Simulation summary

At the r2SCAN meta-GGA level, Mg2Ag2SrLi4Na3Te8 [Pm, #6] shows a formation energy of -1.0 eV per atom. According to r2SCAN meta-GGA, AlMg2CaSrLiN4 (101) [P21/m, #11] has a surface energy of 0.9 J/m². At the r²SCAN+rVV10 level, Ti3B4O12 [R-3, #148] shows a volume of 10 Å³ per atom. According to r²SCAN+rVV10, quasi-harmonic to first order, CuCsTeS7 [P21, #4] has a mean linear thermal expansion at 300 K by r2SCAN of 39.3 10⁻⁶/K, a mean Grüneisen parameter at 300 K by r2SCAN of 0.95 and a thermal pressure coefficient at 300 K by r2SCAN of 1.26 MPa/K. According to r2SCAN meta-GGA, Nb3VO4 [Pm-3n] has a largest atomic moment of 1.34 μB, a magnetisation of 0.17 T, a size of the spin polarisation at Fermi level of 54 % and a lead of parallel spins over the best other order of 18 meV per magnetic atom. At the r2SCAN meta-GGA level, Cs2PbHf2O6 [P21/c] shows a shear modulus of 28 GPa and a Young's modulus of 74 GPa. According to r²SCAN+rVV10, the (101) surface of In15GaS16 [Pm] has a surface energy of 0.7 J/m². According to r2SCAN meta-GGA, the (131) facet of calcium uranium nitride Ca2UN3 [C2/m, #12] (remark: on (131), N next to Ca, H to N) has an energy of NH3's fragments side by side in r2SCAN of 2.10 eV. At the r2SCAN meta-GGA level, Li3Zr6N2 [P-3m1] (no spin) shows a volume of 19 Å³ per atom. At the rev-vdW-DF2 level, W2Te3 [C2/m] shows a formation energy of 0.0 eV per atom. At the r2SCAN meta-GGA level, the scandium hafnium titanium nitride ScHf2Ti6N9 [R-3m, #166] shows a volume of 10 Å³ per atom. At the r²SCAN+rVV10 level, monoclinic GaTe [C2/m] shows a formation energy of -0.4 eV per atom. When GaTe (C2/m) is measured, the formation enthalpy is -78 kJ/mol (298 K, calorimetry). According to r2SCAN meta-GGA, MoSi2-type CuHf2 has a net magnetic moment of 0.0 μB per atom. At the HSEsol level, Ca2Si3O8 [P21/c, #14] shows a calculated band gap of 6.2 eV. According to HSE06 hybrid DFT, the sodium niobium nitride NaNbN2 [C2/c, #15] has a calculated least direct gap of 2.68 eV and a calculated band gap with spin-orbit coupling of 2.24 eV. According to r2SCAN meta-GGA, the (001) surface of MnPd5Cd2 [C2/m] (remark: on (001), S next to Cd and Pd, H to Pd) has an energy of H2S's fragments side by side in r2SCAN of -0.84 eV. According to r2SCAN meta-GGA, the (130) surface of Zr4N5H [I4] (remark: on (130), with the saddle 0.53 eV below the gas) has a barrier to splitting gaseous NH3 in r2SCAN of 0.00 eV. At the r²SCAN+rVV10 level, the (10-15) surface of VSb2I2 [P-3m1] shows a surface energy of 0.4 J/m². At the r2SCAN meta-GGA level, the lithium vanadium oxide Li5V12O30 [Amm2, #38] (remark: the magnetic order is undecided) shows a largest atomic moment of 0.36 μB, a magnetisation of 0.06 T and a lead of parallel spins over the best other order of -4 meV per magnetic atom. At the r2SCAN meta-GGA level, the (110) facet of rhodium iridium phosphide RhIrP [F-43m, #216] shows an adsorption energy of whole H2O in r2SCAN of -0.50 eV. At the r2SCAN meta-GGA level, CaAl3 [Cmcm] shows a formation energy of -0.2 eV per atom. At the r²SCAN+U level, KVO2 [C2/m] shows a net magnetic moment of 0.0 μB per atom. According to BEEF-vdW, Sc4Zr2Ti3Al19 [P4/mmm] has a density of 3.51 g/cm³, an energy above competing phases of 52 meV/atom and a states at Fermi level of 0.43 per eV per atom. At the HSE06 hybrid DFT level, γ-Li3PS4 shows a formation energy of -1.0 eV per atom. According to HSE06 hybrid DFT, the strontium manganese oxide SrMnO3 [R-3m, #166] has a calculated least direct gap of 3.75 eV, a density of 5.37 g/cm³ and an energy above competing phases of 13 meV/atom. Experiment gives SrMnO3 (4H hexagonal perovskite, P63/mmc) a band gap of 2.5 eV (film, UV-Vis transmission). According to r2SCAN meta-GGA, Sr2P7Br [P213] has a density of 3.24 g/cm³, an energy above competing phases of -15 meV/atom and a cohesive energy of 3.73 eV/atom. According to r²SCAN+rVV10, NiCs2SiTe4 [C2/c, #15] has a formation energy of -0.6 eV per atom. At the r2SCAN meta-GGA level, the sodium magnesium aluminum hydride NaMgAlH6 [P321, #150] shows a net magnetic moment of 0.0 μB per atom. At the r2SCAN meta-GGA level, the tantalum niobium silicide TaNbSi [P-62m, #189] shows a density of 10.24 g/cm³, a cohesive energy of 6.87 eV/atom and a states at Fermi level of 0.932 per eV per atom. According to HSE06 hybrid DFT, AgAsO3 [F-43m, #216] has a calculated band gap of 1.1 eV. At the r2SCAN meta-GGA level, the (010) facet of cesium bismuth molybdenum oxide CsBiMo2O8 [Pccm, #49] shows an ionization potential of 4.4 eV. According to r2SCAN meta-GGA, the yttrium aluminum carbide YAl3C3 [P-31m, #162] has a shear modulus of 117 GPa and a Young's modulus of 278 GPa.